Computed values

## Ge9Si in R3m
GFN1-xTB (tight binding) results
bulk modulus: 69 GPa

## cesium palladium iodide Cs2PdI6 in I4/mmm
r2SCAN results
calculated smallest direct gap: 0.946 eV

## rutile germanium dioxide, (001) face, 7.2 Å film
r2SCAN results
ionization energy: 7.32 eV

## ScN (scandium nitride), film with its surfaces parallel to the (001) planes, about 9 Å thick, with Y for the outermost Sc
PBE results
mean distance to the nearest neighbour: 2.251 Å
height between the outermost atoms: 6.995 Å
distance from a replaced site to the nearest atom of the rest of the film: 2.256 Å

## InGaN2 in P3m1, neutral Ga vacancy (site 2 of 2), under +2.4% of biaxial strain in the (0001) plane (on the ordered crystal's own axes), 32-atom cell
PBE0 results
calculated widest gap near the Fermi level: 1.787 eV
calculated gap between filled and empty levels: 1.787 eV
net spin moment of the cell: 3 μB
largest spin moment on one atom: 0.577 μB
experiment: In0.5Ga0.5N (alloy, wurtzite, P63mc): band gap 1.75 eV (film, 295 K, optical absorption)

## HfSnGe2O8 in Cm
PBE results
energy of formation: -1.99 eV/atom

## La3Rh3SnSb2 in Amm2
PBEsol results
volume: 22.2 Å³/atom

## Cd8TeSe7 in P3m1
PBE results
volume: 30.5 Å³/atom

## ZrSiC2 in P3m1, (11-20) face, 8.3 Å film
LDA results
remark: doubtful: it includes the strain energy of another functional's geometry
surface energy: 1.53 J/m2

## tungsten titanium carbide WTiC2 in P-6m2
RPBE results
density of states within about 0.2 eV of the Fermi level: 0.365 states/eV per atom
mean Fermi velocity: 6.133 10⁵ m/s

## intermetallic Ti2NbAl9 in C2/m
PBEsol results
lattice constant a: 9.387 Å
lattice constant b: 3.816 Å
lattice constant c: 11.44 Å

## YScIn2AlN5 in Imm2
PBE results
volume: 12.3 Å³/atom

## intermetallic MoMn in Cmmm, (010) face, 12.7 Å film
PBEsol results
mean distance to the nearest neighbour: 2.540 Å
distance between the film's outermost nuclei: 10.60 Å
shortest distance between two atoms: 2.523 Å

## barium silver arsenide BaAgAs in P63/mmc, neutral vacancy on the Ba sublattice (V_Ba), 24-atom cell, from the pure elements
LAK results
remark: doubtful: it includes the strain energy of another functional's geometry
defect formation energy: 3.71 eV

## B31 nickel monosilicide, (001) face, 14.1 Å film
LDA results
remark: doubtful: it includes the strain energy of another functional's geometry
surface energy: 2.23 J/m2

## hafnium zirconium silicide HfZrSi4 in Amm2, (010) face, 5.5 Å film
PBE results
density of states within about 0.2 eV of the Fermi level: 0.772 states/eV per atom

## tin silicide SnSi3 in Pmn21
PET-OMAD-S (machine-learned potential) results
volume: 23.1 Å³/atom

## BiSbSeTe2 in R3m, freestanding sheet, 1 layer
PBE+D3(BJ) results
energy of formation: -0.16 eV/atom

## NaBiF2Cl2 in P4mm, S substituting for Cl (next to 4 Bi, 4 Cl, 4 F and 1 Na), 1 in 8
PBEsol+D3(BJ) results
net spin moment of the cell: 1 μB
largest spin moment on one atom: 0.658 μB

## Li4NH (lithium nitride hydride), film with its surfaces parallel to the (001) planes, about 10 Å thick
PBEsol results
ionization energy: 2.44 eV

## InGa3Se2S2 in P3m1, Si substituting for Ga (next to 1 In and 3 Se), 1 in 12
PBE+D3(BJ) results
remark: doubtful: the moment doesn't fit the electron count, so bands are partly filled on this k-mesh
net spin moment of the cell: 0.777 μB
largest spin moment on one atom: 0.059 μB

## intermetallic CoFe, film with its surfaces parallel to the (010) planes, about 10 Å thick ({110} on the underlying cubic axes)
PW91 results
net moment: 2.18 μB/atom

## H2NiO2 in P-3m1, sheet, 1 layer
LDA results
largest spin moment on one atom: 1.550 μB

## WZ aluminum arsenide, (11-20) face, 8.1 Å film
r2SCAN results
electron affinity: 3.75 eV
experiment: AlAs (zincblende, F-43m): electron affinity 3.51 eV (298 K)

## Ga4AlPAs4 in P1, neutral vacancy on the Ga sublattice (V_Ga) (site 3 of 4), 30-atom cell
PW91 results
net spin moment of the cell: 0.971 μB
largest spin moment on one atom: 0.090 μB

## titanium aluminum gallium oxide TiAl2GaO6 in R3
WC results
net moment: 0.10 μB/atom

## w-boron nitride
PET-OMAD-S (machine-learned potential) results
volume: 5.9 Å³/atom
experiment: BN (F-43m): volume 5.91 Å³/atom (diffraction)

## intermetallic W2CoNi in Pmmm
PBEsol results
lattice constant a: 2.637 Å
lattice constant b: 3.697 Å
lattice constant c: 5.274 Å
density: 15.67 g/cm³
mean distance to the nearest neighbour: 2.618 Å
shortest distance between two atoms: 2.610 Å

## HfZrSi2O8 in I-4, Ga incorporated on the Si sublattice (Ga_Si) (site 1 of 2), 1 in 4
PBE results
largest spin moment on one atom: 0.095 μB

## hafnium zirconium nitride HfZr2N3 in P-3m1
MACE-MPA-0 (machine-learned potential) results
energy of formation: -1.78 eV/atom

## hafnium zirconium tin selenide Hf3ZrSn4Se16, freestanding sheet
PBEsol results
mean distance to the nearest neighbour: 2.673 Å
height between the outermost atoms: 3.187 Å
lattice constant a: 13.32 Å
lattice constant b: 14.81 Å
mean distance from Hf to its 6 nearest neighbours: 2.665 Å
mean distance from Zr to its 6 nearest neighbours: 2.688 Å

## HfZrSe4 in C2/m
PBE+D3(BJ) results
remark: doubtful: the gap is so narrow that the bands may be crossed or inverted
calculated band gap: 0.12 eV